Simulation summary

TaVGeC [P63mc] by PBE → formation energy -0.48 eV/atom
ZnTh2TiP2N8 [No. 5] by HSE06 → computed direct band gap 2.78 eV
Na3LiGe2O6 [P21] by r2SCAN → ρ 3.37 g/cm3, energy above the lowest-energy combination of other phases 16 meV per atom, atomisation energy per atom 4.45 eV/atom
TiV2O4 [No. 74] by r²SCAN+U → computed electronic band gap 1.07 eV
CoAl2 [I4/mmm] by r2SCAN → ρ 4.88 g/cm3, atomisation energy per atom 4.36 eV/atom, density of states at the Fermi level 0.201 per eV per atom
Li3NbSiN4 [No. 82] by r2SCAN → formation energy -1.05 eV/atom
Ag3TaS4 [No. 215], start: r²SCAN by GW (G₀W₀@r²SCAN) → computed electronic band gap 2.88 eV
Cu2O(SeO3) (copper oxoselenite) [No. 160] by r2SCAN → max. atomic moment 0.63 Bohr magnetons, spontaneous magnetization 0.00 T [lab value: Cu2O(SeO3) (P213): net moment 0.143 μB/atom (at 2 K, by SQUID magnetometry, on a single crystal); Cu2O(SeO3) (cubic chiral, P213): ordered moment 0.92 μB (for Cu, 20 K, neutron powder diffraction)]
NaRhTe2 [R-3m] by r2SCAN → formation energy -0.67 eV/atom
BeGaAsTe [No. 160] by r²SCAN+rVV10 → total magnetic moment per atom 0.00 Bohr magnetons per atom
TaRu3C [No. 221] by PBE → ρ 12.43 g/cm3, energy above the lowest-energy combination of other phases 161 meV per atom, atomisation energy per atom 7.33 eV/atom, density of states at the Fermi level 0.672 per eV per atom
green phase Y-211 by r2SCAN → max. atomic moment 0.63 Bohr magnetons, spontaneous magnetization 0.00 T, energy of the lowest non-ferromagnetic order relative to the ferromagnetic state -9 meV per magnetic atom [lab value: ordered moment 0.55 μB (orthorhombic Pnma, for Cu, neutron diffraction)]
InAlSnCl6 [No. 7] by r2SCAN → computed electronic band gap 3.66 eV
H2IBrO2 [P-1] by PBE+D3 → ρ 3.41 g/cm3
Ba2SnP4 [No. 122] by DD-r²SCANH with spin-orbit coupling → difference between the lowest direct and fundamental band gaps (E_dir − E_g) in DD-r2SCANH 0.31 eV
tetragonal Heusler Rh2FeSn by r2SCAN → max. atomic moment 3.38 Bohr magnetons, spontaneous magnetization 0.81 T, Fermi-level spin polarization magnitude 8 %, energy of the lowest non-ferromagnetic order relative to the ferromagnetic state 126.8 meV per magnetic atom [lab value: saturation moment per atom 0.925 μB]
YTiSi [No. 129] by r²SCAN+D4 → total magnetic moment per atom 0.15 Bohr magnetons per atom
NaPF6 (sodium hexafluorophosphate) [No. 225] by r2SCAN → volume per atom 14.6 Å³ per atom [lab value: volume 13.79 Å³/atom (diffraction)]
CsKSiF6 [F-43m] by PBE → formation energy -3.11 eV/atom
ZrNBr (zirconium nitride bromide) [No. 164] by r²SCAN+rVV10 → formation energy -1.94 eV/atom
Ba2BiTe [No. 194] by r²SCAN+rVV10 → total magnetic moment per atom 0.00 Bohr magnetons per atom
wurtzite beryllium telluride [No. 186] by HSE06 → computed direct band gap 3.55 eV, ρ 5.08 g/cm3 [lab value: BeTe (zinc blende, F-43m): smallest direct gap 4.1 eV (300 K, optical reflection); BeTe (zincblende, F-43m): density 5.09 g/cm³ (calculated density)]
Zr5Os4Cu [P4/nmm] by r2SCAN → ρ 12.14 g/cm3, energy above the lowest-energy combination of other phases -3 meV per atom, atomisation energy per atom 7.01 eV/atom, density of states at the Fermi level 0.36 per eV per atom
Cs2NaInH6 [No. 225], gap: G0W0, wavelength: 589, thickness: 500 by r²SCAN with independent particles and G0W0's gap, at long wavelengths → n(0) (IPA) 1.82, independent-particle birefringence Δn in the long-wavelength limit 0.000